First-principles data

trigonal Zr3Hf3CN5 in P3m1, trigonal, neutral Hf vacancy (site 1 of 3), 36-atom cell | PBEsol | density of states within about 0.4 eV of the Fermi level: 0.246 states/eV per atom
Ta5Nb3N12 in Pm | PBEsol (remark: doubtful: the cells may differ in a second way, such as a distortion that only some of them made, so their differences needn't come from the stated change) | density of states within about 0.4 eV of the Fermi level: 0.260 states/eV per atom | energy of mixing from Ta2N3 and Nb2N3 in the Pnma structure: -3.584 meV/atom
tetragonal AlGa2NP2 in I-4m2, tetragonal | PBEsol | lowest optical phonon at the zone centre (negative if imaginary): 107.0 cm⁻¹
(1 0 0) tetragonal InSc2N3 surface in P4/nmm, tetragonal, 9.6 Å film | MS-B86bl (remark: doubtful: the gap is so narrow that the bands may be crossed or inverted) | calculated band gap: 0.09 eV
rhombohedral AgPt3 in R-3m, rhombohedral | PET-OMat-S (machine-learned potential) | formation energy: -0.01 eV per atom
SrAg5Se4 in Immm | LDA (remark: doubtful: it includes the strain energy of another functional's geometry) | formation energy: -0.37 eV per atom
Rh3Zn in I4/mmm, neutral Zn vacancy, 32-atom cell | r²SCAN | density of states within about 0.4 eV of the Fermi level: 0.899 states/eV per atom
orthorhombic In2RhMg5 in Amm2, orthorhombic | SevenNet-0 (machine-learned potential) | highest zone-centre vibration of the computed cell: 259.0 cm⁻¹ | energy of mixing from Rh3In and Mg3In in the P63/mmc structure: -80.37 meV/atom
D024 Pt3Ti in P63/mmc, hexagonal, Na at the Pt position (site 1 of 2), 8.33% Na | HSE12s (remark: doubtful: the average over energy may be far from the value at the Fermi level itself, and can even change the other way) | density of states within about 0.4 eV of the Fermi level: 0.286 states/eV per atom
(0 0 1) monoclinic AuCsTeSe2 surface in C2/c, monoclinic, 3.6 Å film | PBEsol | ionization potential: 4.94 eV
CsVS3, (100) film, about 10 Å thick (on the ordered crystal's own axes), with O for the outermost S | PBEsol | net magnetic moment: 0.10 μB per atom
cubic SrSiO3 in Pm-3m, cubic, Rh at the Si position, 1 in 8 | HSE06 | net spin moment of the cell: 1 μB | largest spin moment on one atom: 0.590 μB
(11-20) hexagonal PtSrSb surface in P-6m2, hexagonal, 11.3 Å film | LDA (remark: doubtful: it includes the strain energy of another functional's geometry) | surface energy: 1.03 J/m²
tetragonal Pd8Mo in I4/mmm, tetragonal | PET-OMAD-S (machine-learned potential) | elastic constant C44: 95.79 GPa | Poisson's ratio (Hill average): 0.345 | longitudinal speed of sound in a polycrystal: 5.015 km/s | transverse speed of sound in a polycrystal: 2.441 km/s | elastic Debye temperature: 334.7 K
trigonal Al2Ga2NP3 in P3m1, trigonal, neutral N on the Al site (next to 4 P), 32-atom cell, from the pure elements | MACE-MPA-0 (machine-learned potential) | formation energy: 3.86 eV
tetragonal ScLiK2Cl6 in I4/m, tetragonal | MACE-MPA-0+D3(BJ) (machine-learned potential) | elastic constant C44: 13.51 GPa | Poisson's ratio (Hill average): 0.300 | longitudinal speed of sound in a polycrystal: 4.410 km/s | transverse speed of sound in a polycrystal: 2.355 km/s | elastic Debye temperature: 270.1 K
FeSb2O6 in P42/mnm, (100) surface, 7.0 Å film | N12 (remark: doubtful: it includes the strain energy of another functional's geometry) | surface energy: 1.07 J/m²
orthorhombic TiMg2SiN4 in Pmn21, orthorhombic | r²SCAN | volume: 11.5 Å³ per atom
(0001) rhombohedral Cu8Ag surface in R-3, rhombohedral, 12.5 Å film | r2SCAN+SOC (remark: doubtful: it includes the strain energy of another functional's geometry) | surface energy: 1.63 J/m²
Ruddlesden–Popper Ti2Sr3O7, Si at the Ti position, 1 in 8 | PBEsol | substitution energy: 1.50 eV
PdPtGe in P4/nmm | r2SCAN+SOC | density of states within about 0.2 eV of the Fermi level: 0.158 states/eV per atom
SrZrO3 in Pnma, Hf substituting for Sr, 1 in 8 | r2SCAN+D3(BJ)-ATM | substitution energy: 4.35 eV
monoclinic ordered Hf0.5Ti0.5GeO4 in Pm, monoclinic, S at the O position (site 7 of 8), 1 in 32 | PBEsol (remark: doubtful: the cells may differ in a second way, such as a distortion that only some of them made, so their differences needn't come from the stated change) | substitution energy: 2.68 eV
orthorhombic EuLiPSe4 in Ama2, orthorhombic, As at the P position, 25% As | r²SCAN | density of states within about 0.4 eV of the Fermi level: 1.190 states/eV per atom | spin polarisation near the Fermi level: 95.26 % | net spin moment of the cell: 27.84 μB | largest spin moment on one atom: 6.863 μB
(1 0 0) orthorhombic InRh2P surface in Pmmn, orthorhombic, 3.5 Å film | PBEsol (remark: doubtful) | density of states within about 0.2 eV of the Fermi level: 0.397 states/eV per atom
trirutile-type Ta2NiO6, P at the Ni position, 1 in 4 | r²SCAN | substitution energy: 1.94 eV
TlSe-type InGaTe2 in I4/mcm, (100) surface, 16.5 Å film | HISS (remark: doubtful: it includes the strain energy of another functional's geometry) | surface energy: 0.15 J/m²
rhombohedral Pd4Mo in R-3m, rhombohedral, neutral Pd vacancy (next to 12 Pd), 35-atom cell | SOGGA | density of states within about 0.4 eV of the Fermi level: 1.181 states/eV per atom
GdFeO3-type VYO3 | PBEsol | lattice constant a: 5.577 Å | lattice constant b: 7.524 Å | lattice constant c: 5.202 Å [experimental value: a = 5.278, b = 5.606, c = 7.574 Å (orthorhombic distorted perovskite (GdFeO3 type), 295 K, Pbnm setting, neutron powder diffraction, on the paper's own axes)]
trigonal PoBiBr in P3m1, trigonal, sheet, 1 layer | r2SCAN+D3(BJ) (remark: doubtful) | hole mass (harmonic mean over directions): 0.501 m_e
NiAu2 in I4/mmm | PBEsol | formation energy: 0.05 eV per atom
rhombohedral PtFe3 in R-3m, rhombohedral, Ag at the Pt position, 1 in 8 | PET-OMat-S (machine-learned potential) | substitution energy: 1.52 eV